Calculated properties

HSE06 gives tetragonal AuZnNaO2 (P4/nmm) a volume of 17.2 Å³/atom. r2SCAN gives orthorhombic PbSr2O4 (Pbam) a volume of 15.7 Å³/atom. Experimentally, it has a volume of 15.47 Å³/atom (diffraction). r2SCAN+U gives tetragonal FeAg2Cl4 (I-42m) a volume of 28.1 Å³/atom. r2SCAN predicts that Na2TcO3 (C2/m) has a volume of 11.3 Å³/atom.